DFT results

Within TM, AgH3NBr (P2_1/m, #11) is found to have a ΔH_f of -0.4 eV atom⁻¹.

Within r2SCAN, K3Ag3Sb2 (R-3m, #166) is found to have a low-frequency dielectric constant of 12.

Within PBEsol, NaMnSe2 (I-4m2, #119) is found to have a near-Fermi-level density of states (DOS, window half-width ≈ 0.2 eV) of 0.345 states/eV per atom, an average Fermi velocity of 3.858 10⁵ m/s, a spin polarisation near the Fermi level of 98.91 %, a modulus of rigidity (Hill average) of 8.79 GPa, a Young's modulus (Voigt–Reuss–Hill average) of 24.44 GPa and an elastic modulus C11 of 59.76 GPa.

Within PET-OMat-S (machine-learned potential), Hf3Te2Se (R32, #155) is found to have a ΔH_f of -0.8 eV atom⁻¹.

Cd3HgSTe3 (Pm, #6) was studied in GW (G0W0 from HSE06), where its calculated bandgap equals 1.0 eV.

Within optPBE-vdW, Mo2PtRh (I4/mmm, #139) is found to have an average volume per atom of 15 Å³ per atom.

Within r2SCAN+D3(BJ)-ATM, Ca2BrF3 (Pn-3m) is found to have an average volume per atom of 18 Å³ per atom.

Within optB88-vdW, FrPtCl5F (Cm, #8) is found to have a calculated bandgap of 0.0 eV.

strontium hexafluorotitanate (SrTiF6) (R-3m, #166) ((0001) plane strained biaxially by -2.25%) was studied in r2SCAN, where its lowest q = 0 optical phonon frequency ν_opt (minus sign if imaginary) equals -71.58 cm^-1, its mean high-frequency relative permittivity equals 2.562, its isotropically averaged refractive index n(λ → ∞) equals 1.601 and its birefringence Δn (n_e − n_o) equals 0.037.

Within PBEsol, La2AgAuIn2Ga4 (C2, #5) is found to have a calculated bandgap of 0.0 eV.

Within LDA (VWN), YCu4Ga (Cmmm, #65) is found to have a near-Fermi-level density of states (DOS, window half-width ≈ 0.2 eV) of 0.476 states/eV per atom.

LaAlO3 (P63/mmc) was studied in PBEsol, where its ΔH_f equals -3.1 eV atom⁻¹. Experimentally, La2Al2O6 (R-3c) has a formation enthalpy of -3588 kJ/mol (298 K).

TiPd2Zn (I4/mmm, #139) was studied in r2SCAN-L, where its average volume per atom equals 15 Å³ per atom.

strontium dialuminate (SrAl4O7) (C2/c, #15) (+1% [010] uniaxial strain) was studied in r2SCAN, where its average volume per atom equals 13 Å³ per atom. As measured, unstrained SrAl4O7 (C2/c) has a volume of 13.03 Å³/atom (diffraction).

Within PET-MAD-S 1.6 (machine-learned potential), In2B2PSb3 (P3m1, #156) is found to have a modulus of rigidity (Hill average) of 32.37 GPa, a Young's modulus (Voigt–Reuss–Hill average) of 83.15 GPa, an elastic modulus C11 of 99.99 GPa, an elastic modulus C12 of 34.01 GPa, an elastic modulus C13 of 41.36 GPa and an elastic modulus C33 of 161.0 GPa.

Within HSE06, LuTaN2O (Fmm2, #42) is found to have a calculated lowest direct band-gap energy E_dir of 2.996 eV.

Cd6ZnS7 (R3m, #160) was studied in PET-OMat-S (machine-learned potential), where its ΔH_f equals -0.7 eV atom⁻¹.

Pd6Ag3AuSn2 (Cm, #8) was studied in r2SCAN, where its average volume per atom equals 17 Å³ per atom.

Within PBEsol on HSE06 bands+SOC, MgGeP2 (I-42d) is found to have a direction-averaged μ_e at 300 K of 421.0 cm²/Vs, a 300 K electron mobility parallel to the basal plane of 468.2 cm²/Vs, an orientation-averaged mobility of holes at 300 K of 299.9 cm²/Vs, a basal-plane hole mobility at 300 K of 240.8 cm²/Vs and a hole mobility parallel to c at T = 300 K of 418.1 cm²/Vs.

Within PBEsol, BaSrAl2Ga2O8 (P-3, #147) ((0001) plane strained biaxially by -0.5%) is found to have an average volume per atom of 14 Å³ per atom.

TaRhAgCu (F-43m, #216) was studied in r2SCAN+rVV10, where its average volume per atom equals 15 Å³ per atom.

Within HSE06, Mg3Hf3NiPd5 (Cmm2) is found to have a near-Fermi-level density of states (DOS, window half-width ≈ 0.4 eV) of 0.438 states/eV per atom.

LiBaAs (P6_3/mmc, #194) was studied in QSGW, where its calculated bandgap equals 1.9 eV.

Within r2SCAN, Mg3ZnGe2O8 (R-3m, #166) is found to have a lowest q = 0 optical phonon frequency ν_opt (minus sign if imaginary) of 146.4 cm^-1, a mean high-frequency relative permittivity of 3.404, an isotropically averaged refractive index n(λ → ∞) of 1.845 and a birefringence Δn (n_e − n_o) of -0.034.